{"compound": "tetragonal W4CrSi3", "space_group": "I4/mcm, no. 140", "method": "r²SCAN", "bulk modulus [GPa]": 258}
{"compound": "MgNi2H3", "space_group": "Cmce", "method": "r²SCAN", "bulk modulus [GPa]": 127}
{"compound": "tetragonal Ac2Ge3", "space_group": "I-42d, no. 122", "method": "r²SCAN", "bulk modulus [GPa]": 62}
{"compound": "farringtonite-type Co3(PO4)2", "space_group": "P2_1/c, no. 14", "method": "r²SCAN+U", "bulk modulus [GPa]": 87, "experiment": "bulk modulus 75 GPa (farringtonite-type monoclinic, 300 K, high-pressure powder XRD)"}
{"compound": "tetragonal MgTe", "space_group": "P4/nmm, no. 129", "method": "r²SCAN+rVV10", "bulk modulus [GPa]": 18}
{"compound": "Th2SbON", "space_group": "I-4m2", "method": "r²SCAN+rVV10", "bulk modulus [GPa]": 107}
{"compound": "tetragonal Ta12O11", "space_group": "I4/mmm, no. 139", "method": "r²SCAN", "bulk modulus [GPa]": 267}
{"compound": "Sr2Mn2P2NH", "space_group": "Cmcm", "method": "r²SCAN", "bulk modulus [GPa]": 59}
{"compound": "Ni4BiAs3", "space_group": "Cmcm", "method": "r²SCAN", "bulk modulus [GPa]": 129}
{"compound": "monoclinic NaMnO2", "space_group": "C2/c, no. 15", "method": "r²SCAN", "bulk modulus [GPa]": 117}
{"compound": "tetragonal MnNi2", "space_group": "I4/mmm, no. 139", "method": "r²SCAN", "bulk modulus [GPa]": 172}
{"compound": "orthorhombic TiAlB4", "space_group": "Immm, no. 71", "method": "r²SCAN", "bulk modulus [GPa]": 225}